Simulation summary

We ran DFT-r2SCAN on B at the N position in WC-type WN (on 1 of 18 sublattice sites) and found that its a is 2.865 Å, its cell length c is 2.878 Å, its average nearest-neighbor distance at the 6-coordinate dopant site is 2.197 Å and its volumetric strain based on volume per atom is 0.442 %.

When monoclinic GeSiCSn (Cm, no. 8) is calculated with DFT-r2SCAN, the a is 18.71 Å, the lattice parameter b is 3.758 Å, the cell length c is 6.471 Å and the angle β between the conventional lattice vectors a and c is 107.6 deg.

When rhombohedral Cd₆S₅Se (R3, no. 146) is calculated with DFT-r2SCAN, the a is 7.262 Å and the cell length c is 20.45 Å.

We ran DFT-r2SCAN on Ga at the Sn position in hexagonal Ta₂V₃Sn (P6₃/mmc, no. 194) (doped with 16.7% gallium) and found that its a is 5.035 Å, its cell length c is 8.655 Å, its average nearest-neighbor distance at the 12-coordinate dopant site is 2.756 Å and its volumetric strain based on volume per atom is -1.160 %.

We ran DFT-PBEsol on tetragonal AgFeRh₄Al₂ (P4/mmm, no. 123) and found that its a is 4.205 Å, its cell length c is 6.184 Å, its density is 9.555 g cm⁻³, its mean nearest-neighbour (NN) spacing is 2.583 Å and its average distance from Al to its 8 nearest neighbors is 2.611 Å.

When N at the O position (3-fold site) in monoclinic Sr₂Ta₂O₇ (C2/m, no. 12) (on 1 of 21 sublattice sites) is calculated with DFT-HSE06, the a is 6.771 Å, the lattice parameter b is 10.39 Å, the cell length c is 5.723 Å, the mean dopant–nearest-neighbour distance is 1.928 Å and the volumetric strain based on volume per atom is 0.535 %.

When W substituting for Fe in L10 NiFe (P4/mmm) (1 in 16) is calculated with DFT-r2SCAN, the a is 2.512 Å, the cell length c is 3.571 Å, the average nearest-neighbor distance at the 12-coordinate dopant site is 2.541 Å and the volumetric strain based on volume per atom is 0.982 %.

We ran DFT-PBEsol on Ag2SnTe3 (Cc) and found that its a is 7.764 Å, its lattice parameter b is 13.54 Å and its cell length c is 7.814 Å.

We ran DFT-r2SCAN on trigonal Sc₃In₃Al₂N₈ (P3m1, no. 156) and found that its a is 6.866 Å and its cell length c is 5.365 Å.

When tetragonal Y₅PtS₄ (I4/mmm, no. 139) is calculated with DFT-PBEsol, the a is 3.901 Å and the cell length c is 27.75 Å.

Measurements on CrPt3 (Pm-3m) find a = 3.874 Å (quoted Cr-Cr distance along the cube edge). We ran DFT-PBEsol on L12 CrPt₃ and found that its a is 3.860 Å, its density is 18.40 g cm⁻³, its mean nearest-neighbour (NN) spacing is 2.729 Å and its average distance from Cr to its 12 nearest neighbors is 2.729 Å.

When tetragonal MoFe₄ (I4/m, no. 87) is calculated with DFT-PBEsol, the a is 6.378 Å, the cell length c is 2.901 Å, the density is 8.986 g cm⁻³, the mean nearest-neighbour (NN) spacing is 2.463 Å and the minimum atomic pair distance r_min is 2.448 Å.

We ran DFT-r2SCAN on rhombohedral PtPdAgB (R3m, no. 160) and found that its a is 3.134 Å, its cell length c is 20.22 Å, its density is 12.17 g cm⁻³, its mean nearest-neighbour (NN) spacing is 2.305 Å and its minimum atomic pair distance r_min is 2.090 Å.

When Hf at the Y position in rhombohedral YInSe₂ (R-3m, no. 166) (on 1 of 7 sublattice sites) is calculated with DFT-r2SCAN, the a is 4.082 Å, the cell length c is 23.39 Å, the average nearest-neighbor distance at the 6-coordinate dopant site is 2.711 Å and the volumetric strain based on volume per atom is -1.654 %.

We ran DFT-r2SCAN on tetragonal CrIr₆Pd (P4/mmm, no. 123) and found that its a is 3.834 Å, its cell length c is 7.689 Å, its density is 19.27 g cm⁻³, its mean nearest-neighbour (NN) spacing is 2.684 Å and its average distance from Ir to its 12 nearest neighbors is 2.714 Å.

When PbSnCdSe3 (C2) is calculated with DFT-HSE06, the a is 7.356 Å, the lattice parameter b is 12.61 Å, the cell length c is 4.193 Å, the density is 7.013 g cm⁻³, the mean nearest-neighbour (NN) spacing is 2.879 Å and the average distance from Cd to its 6 nearest neighbors is 2.903 Å.